- InGaAl2N4 (No. 82), -1.2% uniaxial strain parallel to [100]: r²SCAN+D3(BJ)-ATM atomic volume 11.7 Å³ per atom
- CrB-type ZrNi: PET-OMAD-S (machine-learned potential) atomic volume 16.1 Å³ per atom [measured: volume 16.65 Å³/atom (diffraction)]
- CdIn2SnO6 (No. 187): MACE-MPA-0 (machine-learned potential) atomic volume 14.4 Å³ per atom
- YbSnWO6 (No. 99): PBEsol atomic volume 13.3 Å³ per atom
- Cu2HgSiTe4 (No. 42): PET-OMat-S+D3(BJ) (machine-learned potential) atomic volume 27.4 Å³ per atom
- TlMnTiF7 (Cmcm): PBE+U atomic volume 14.7 Å³ per atom
- Al3AsSb2 (P3m1): r²SCAN+D3(BJ)-ATM atomic volume 26.9 Å³ per atom
- Al4TeSeP2 (No. 42): PBE atomic volume 22.5 Å³ per atom
- ZrNbRu2Si2 (No. 6): PET-MAD-S 1.6 (machine-learned potential) atomic volume 15.2 Å³ per atom
- HfSi4CGe4 (No. 160): PET-MAD-S 1.6 (machine-learned potential) atomic volume 19.8 Å³ per atom
- SnTiC2 (R-3m), -2.4% biaxial strain in the (0001) plane: PBE atomic volume 11.7 Å³ per atom
- Si2CGe (No. 156), +0.5% isotropic strain within the (0001) plane: PET-OMat-S (machine-learned potential) atomic volume 15.5 Å³ per atom